First-principles data

Formula, Space group, System, Theory, Mean atomic volume [A^3/atom], measured
L12 TiAl3, Pm-3m, -, GGA-PBEsol, 15.4, -
Ni3HgAlGa, "Pmmm, no. 47", 2 + 2 superlattice, GGA-PBEsol, 12.9, -
Cr3Sn, "P6_3/mmc, no. 194", -, optB86b-vdW, 14.1, -
Ta2Co, I4/mcm, -, r²SCAN, 15.3, volume = 15.49 Å³/atom (diffraction)